Calculated properties

| Compound | Space group | Case | Functional | Remark | Result | measured |
|---|---|---|---|---|---|---|
| wurtzite beryllium oxide | P63mc | - | HSEsol | - | maximum phonon frequency at Γ with the non-analytical term correction 1132 cm-1 | zone-centre LO phonon = 32.7 THz, or 1090 cm⁻¹ |
| GdB6 (gadolinium hexaboride) | Pm-3m | - | PBE+D3 | - | shear modulus (isotropic average) 101 GPa; E_iso 255 GPa; isotropic Poisson ratio ν 0.258; c11 484 GPa; c12 21.2 GPa; c13 21.2 GPa | Young's modulus = 209 GPa (polycrystal, 96.7% dense), C11 = 467 GPa (single crystal, 200 K, ultrasonic), C12 = 51 GPa (single crystal, 200 K, ultrasonic) |
| geikielite (magnesium titanate) | R-3 | - | B3LYP | - | c33 278 GPa; c44 77.3 GPa; c66 99.8 GPa | - |
| CdSb (cadmium antimonide) | Pbca | structure from r2SCAN with the rVV10 vdW correction | evGW0 | - | calculated E_g (direct) 0.76 eV | - |
| double perovskite strontium yttrium niobate | - | - | DFT (PBE) | of the electrons alone, at long wavelengths | n 2.14; n_max − n_min 0.0117 | - |
| NbSe3 (niobium triselenide) | P21/m | - | r²SCANh | - | lattice parameter a 10.316 Å; b-axis lattice constant 3.506 Å; c-axis lattice parameter 15.833 Å; lattice angle β 109.23 deg | - |
| Cs2CdSn3Se8 | P212121 | structure from r2SCAN with the rVV10 vdW correction | TASK | - | calculated E_g (direct) 2.14 eV | band gap = 2.16 eV (orthorhombic) |
| Tl3PS4 (thallium tetrathiophosphate) | Pnma | - | r²SCAN+D3 | - | ΔE_f -0.5 eV/atom | - |
| tetragonal CsAuI3 perovskite | I4/mmm | - | r2SCAN meta-GGA | - | E_coh 2.41 eV/atom | - |
| Mn2SiO4 | Pnma | - | RPBE | in its own antiferromagnetic order | net spin moment 0.0 μ_B/atom | - |
| scheelite-type BaWO4 | I41/a | - | HSE06+D3 | - | calculated E_g (direct) 6.48 eV | - |
| Rb5Li6B11O22 | C2 | geometry: r2SCAN | G0W0 from r²SCAN | - | calculated E_g (direct) 7.90 eV | - |
| cementite (iron carbide) | - | - | r2SCAN meta-GGA | - | average volume per atom 10 Å³/atom | volume = 9.70 Å³/atom (300 K, diffraction) |
| face-centered cubic gold | - | - | BLYP | - | longitudinal sound speed c_l 2.58 km s⁻¹; shear-wave speed 0.628 km s⁻¹; Debye temperature θ_D 79.3 K | longitudinal speed of sound = 3240 m/s, or 3.24 km/s (293 K, hard-drawn), transverse speed of sound = 1200 m/s (293 K, hard-drawn), Debye temperature = 165 K (low-temperature value) |
| rock-salt BaSe | Fm-3m | - | DFT-LDA | without LO-TO splitting | ω_max(Γ) 111 cm-1 | highest zone-centre phonon = 100 cm⁻¹ (infrared reflection TO mode) |
| LiYF4 (YLF) | I41/a | - | LAK | - | ΔE_f -4.1 eV/atom | - |
| Hf2SnC MAX phase | P63/mmc | - | PET-OMat, Reuss's bound at 300 K, on a structure that the potential relaxed and DFT didn't | - | bulk modulus B 136 GPa | bulk modulus = 169 GPa (211 MAX phase, hexagonal, powder, 300 K, high-pressure energy-dispersive XRD in DAC) |
| half-Heusler titanium nickel tin | - | - | HSEsol | - | average volume per atom 17 Å³/atom | volume = 17.47 Å³/atom (diffraction) |
| SnF4 (tin(IV) fluoride) | I4/mmm | - | DFT-LDA | - | average volume per atom 12 Å³/atom | volume = 13.01 Å³/atom (diffraction) |
| full-Heusler Ru2TiGe | - | - | LAK | - | ΔE_f -0.8 eV/atom | - |
| BaCrO4 | Pnma | - | r2SCAN meta-GGA | - | lattice parameter a 9.109 Å | a = 9.117, b = 5.526, c = 7.335 Å (powder X-ray diffraction at ambient conditions, on the paper's own axes) |
| La3Se4 | I-43d | - | AM05 | - | longitudinal sound speed c_l 4.08 km s⁻¹; shear-wave speed 2.15 km s⁻¹; Debye temperature θ_D 243 K | Debye temperature = 195 K (calorimetric) |
| KB3O5 (potassium triborate) | P21/c | - | optB86b-vdW | - | average volume per atom 12 Å³/atom | - |
| double perovskite tricalcium tungstate | - | - | r²SCAN+rVV10 | - | ΔE_f -3.1 eV/atom | formation enthalpy = -2930.5 kJ/mol, or -3.0372 eV/atom (298 K) |
| B2 TmCd | - | - | DFT-LDA | - | bulk modulus B 77 GPa | - |
| K2Mg(CO3)2 | R-3m | - | HSE06+D3 | - | ΔE_f -2.0 eV/atom | - |
| rock-salt magnesium oxide | - | - | MS2 | - | longitudinal sound speed c_l 9.76 km s⁻¹; shear-wave speed 6.07 km s⁻¹; Debye temperature θ_D 947 K | longitudinal speed of sound = 9.707 km/s (rock salt, 300 K, Hill average from single-crystal constants, ultrasonic pulse), transverse speed of sound = 6.014 km/s (rock salt, 300 K, Hill average of single-crystal constants, ultrasonic pulse), Debye temperature = 942 K (periclase) |
| alpha-tin monosulfide | - | - | DFT (PBE) | - | electronic part of the relative permittivity (ε_el) 13.3 | electronic permittivity = 19 (single crystal, along b, 300 K, oscillator fit to polarised far-infrared reflectivity) |
| FeOCl (iron oxychloride) | Pmmn | - | rev-vdW-DF2, under hydrostatic pressure | - | bulk modulus B 28 GPa | bulk modulus = 45 GPa (FeOCl type, 6 K, XRD equation of state) |
| α-divanadium carbide | - | - | r2SCAN meta-GGA | - | E_coh 6.20 eV/atom | - |
| manganese aluminate spinel | Fd-3m | - | revTPSS | - | shear modulus (isotropic average) 72.2 GPa; E_iso 192 GPa; isotropic Poisson ratio ν 0.331; c11 261 GPa; c12 154 GPa; c13 154 GPa | shear modulus = 88.7 GPa (single crystal, Brillouin scattering), C11 = 271.3 GPa (single crystal, Brillouin scattering), C12 = 164.8 GPa (single crystal, Brillouin scattering) |
| LuNi2B2C (lutetium nickel borocarbide) | I4/mmm | - | MS2 | - | c33 362 GPa; c44 64.4 GPa; c66 158 GPa | C33 = 306.8 GPa (77 K, ultrasonic phase method), C44 = 59.7 GPa (77 K, ultrasonic phase method), C66 = 157.1 GPa (77 K, ultrasonic phase method) |